First-principles data

Formula & Symmetry & Case & Theory & Result & lab value \\
\hline
K4Au6S5 & P-62c & - & r²SCAN+rVV10 & volume 25.8 Å³/atom & volume = 26.39 Å³/atom (diffraction) \\
Ga$_4$SnSb$_2$Te & I$\bar{4}$2m & - & strained cells' stresses (r²SCAN+rVV10) & longitudinal modulus M passed to AMSET 92 GPa & - \\
strontium yttrium oxide & Pnma & - & HSE06 & calculated direct band gap 5.33 eV; calculated SOC-corrected band gap 5.33 eV; crystallographic density D$_x$ 5.36 g/cc; decomposition energy (negative if stable) 1 meV per atom & band gap = 6.1 eV (vacuum-ultraviolet reflectance), density = 5.28 g/cm³ (ceramic, 298 K, bulk density of sintered sample, 98.8% dense) \\
CuAu-ordered copper indium sulfide & P$\bar{4}$m2 & - & Boltzmann equation in r²SCAN & r2SCAN BTE coherent share of κ$_{lat}$ at 300 K 0.68 %; r2SCAN Boltzmann-transport lattice thermal conductivity anisotropy (highest/lowest direction) at 300 K 1.17; lowest principal lattice thermal conductivity at 300 K from the phonon Boltzmann equation with r2SCAN force constants 8.53 W/m-K; average relative linewidth ⟨Γ/ω⟩ at 300 K from the r2SCAN phonon Boltzmann equation 1.80 %; avg. lattice thermal conductivity (LTC) at 300 K with the r2SCAN meta-GGA 9.5 W/m-K & CuInS2 (chalcopyrite, I-42d): thermal conductivity = 0.037 W/(cm K) \\
Bi$_2$NiO$_6$ & P4$_2$/mnm & start: HSE06 & spin-polarised G0W0@HSE06 & energy of the lowest unoccupied d state relative to the CBM (G0W0 on HSE06) 4.81 eV & - \\
Y$_2$Mn$_5$Co$_{12}$ & R$\bar{3}$m & - & r²SCAN+DMFT at 600 K with a fixed double counting, paramagnetic, from the conductivity under 0.5 eV & DMFT plasma frequency from the optical conductivity below 0.5 eV 4.67 eV & - \\
CdBeSe2 & Pna21 & - & r²SCAN's bands fitted to HSE06's (with spin-orbit coupling) & band-gap energy of the bands employed, from HSE06 with spin-orbit coupling (SOC) 2.74 eV & - \\
Mn5Al & Cmmm & (010) surface & r²SCAN & surface formation energy 1.90 J/m^2 & - \\
Cu5Si2 & Cmcm & - & Meep, on r²SCAN & extinction ratio of the wire-grid polariser at a wavelength of 365 nm 25.2 dB; 365 nm transmittance as a wire-grid polarizer 67 % & - \\
Sr5Mo2N7 & P-1 & - & r²SCAN & formation energy per atom -1.11 eV atom⁻¹ & - \\
rosiaite-type manganese antimonate & - & - & r²SCAN & ω$_{max}$(Γ) without LO-TO splitting 654 cm-1; strength of the most intense infrared absorption line normalised to the summed strength of all lines 43 %; I$_{IR}$ of the most intense line 2515 km/mol per formula unit; volume-normalised total infrared band strength 52.97 km/mol per Å³; position of the strongest IR band 520 cm-1 & - \\
Th$_5$Rh$_2$ (30$\bar{1}$) surface & C2/c & - & r²SCAN & surface formation energy 1.24 J/m^2 & - \\
In2AsP & P-4m2 & - & r²SCAN & crystallographic density D$_x$ 5.14 g/cc; decomposition energy (negative if stable) 6 meV per atom; E$_{coh}$ 3.14 eV atom⁻¹ & - \\
Bi3O3Se & R-3 & - & r²SCAN & volume 21.1 Å³/atom & - \\
Mg2ZnTe3 & Cmc21 & - & r²SCAN & calculated Kane energy parameter of the lowest vertical band-to-band transition 13.43 eV & - \\
lithium thiogallate & Pna2$_1$ & - & r²SCAN & crystallographic density D$_x$ 2.91 g/cc; decomposition energy (negative if stable) -103 meV per atom; E$_{coh}$ 3.76 eV atom⁻¹ & density = 2.94 g/cm³ (calculated X-ray density) \\